## Mg₂NbN₃ (C2/c, monoclinic)
HSE results
computed band gap E_g: 1.96 eV

## NaMgAs (P4/nmm)
r²SCAN+rVV10 results
rigidity modulus: 23 GPa
Young's modulus of elasticity: 58 GPa

## As₂TeSe₂ (C2/m, monoclinic)
r²SCAN results
magnetic moment: 0.00 μ_B/atom

## Ta₂O₅ (Pnma, orthorhombic)
an optimally tuned hybrid (PBE-based, with a spin-orbit correction) results
min. direct gap minus E_g (optimally tuned hybrid DFT): 0.00 eV

## TiFeAs (P6̄2m, hexagonal)
PBEsol+DMFT at 600 K with a fixed double counting, paramagnetic results
band gap of the paramagnetic state from DMFT: 0.0 eV
DFT+DMFT mass enhancement factor: 2.84
γ_DMFT per f.u.: 45.2 mJ/(mol K²)
largest single-axis instantaneous local moment from dynamical mean-field theory: 1.99 μ_B
largest long-lived local moment along one axis in paramagnetic DMFT: 1.16 μ_B

## chalcopyrite BeSnAs₂
HSE results
computed E_g^dir: 1.54 eV

## Ta3Al2Si4 (C2), (13-1) surface
r²SCAN results
surface energy per unit area: 2.08 J/m^2

## MgFeCr₄O₈ (F4̄3m, cubic)
HSE results
remark: the magnetic order is undecided
largest local moment: 3.31 μ_B
saturation magnetisation μ_0M_s: 0.16 T
energy by which FM order is favored over the best competing order: -35 meV per magnetic atom

## VMn2B4 (Immm)
r²SCAN results
mass per unit volume: 5.94 g/cc
formation energy with respect to competing phases: -13 meV atom⁻¹
energy of cohesion: 5.76 eV atom⁻¹
total density of states (TDOS) at E_F: 0.25 per eV per atom

## Gd3BiO3 (C2/m)
HSE results
computed E_g^dir: 0.96 eV

## SrZrTeO₆ (P312, trigonal)
r²SCAN results
atomic volume: 14.8 Å^3/atom

## MoNi₄As₂ (P4₂/mnm, tetragonal), (111)-oriented surface, non-spin-polarized
r²SCAN results
surface energy per unit area: 1.20 J/m^2

## ScInS3 (Cmc21), (010) surface
r²SCAN+rVV10 results
surface energy per unit area: 0.15 J/m^2

## Cs2PbBr4 (I4/mmm)
AFQMC on cohesion (against r²SCAN+rVV10) results
AFQMC correction to the cohesive energy: -0.01 eV atom⁻¹

## Sr₂ScF₇ (P2₁/c, monoclinic)
r²SCAN results
mass per unit volume: 4.31 g/cc
formation energy with respect to competing phases: -28 meV atom⁻¹
energy of cohesion: 5.65 eV atom⁻¹

## Fe4Al3 (I4/mmm)
r²SCAN results
atomic volume: 12.7 Å^3/atom

## Sr(OH)₂·H₂O (Pmc2₁, orthorhombic), (010)-oriented surface
r²SCAN+rVV10 results
ionisation energy: 6.03 eV

## CuAlGeTe₄ (I4̄, tetragonal)
r²SCAN results
atomic volume: 29.7 Å^3/atom

## SrLaFeO4 (I4mm)
HSE06 fit to orders, Monte Carlo results
remark: classical, and 405 K with the quantum factor
Néel temperature T_N from a fit to HSE06 energies of magnetic orderings: 290 K
experimental value: SrLaFeO4 (K2NiF4 type, I4/mmm): Néel temperature = 380 K

## Sr7Hf(BO3)6 (R-3), no spin
r²SCAN results
incompressibility: 43 GPa

## ZrTi2Ni (Cmcm), (041) surface, no spin
r²SCAN results
E_vac − E_F: 3.56 eV

## ordered AgTe₀.₅S₁.₅ (Cc, monoclinic)
r²SCAN results
atomic volume: 23.7 Å^3/atom
experimental value: volume = 22.90 Å³/atom (diffraction)

## Ba₂CdAs₂ (Cmc2₁, orthorhombic)
a photovoltaic cell's simulation (drift-diffusion, with HSE06's gap and AMSET on r²SCAN's bands) results
laser power converter efficiency at a wavelength of 405 nm: 21.5 %
J–V curve fill factor at a laser wavelength of 405 nm: 80 %
short-circuit responsivity under a 405 nm laser: 327 mA/W
Voc (405 nm laser): 0.82 V

## LiMgAuSn (F4̄3m, cubic)
r²SCAN+rVV10 results
computed band gap E_g: 0.00 eV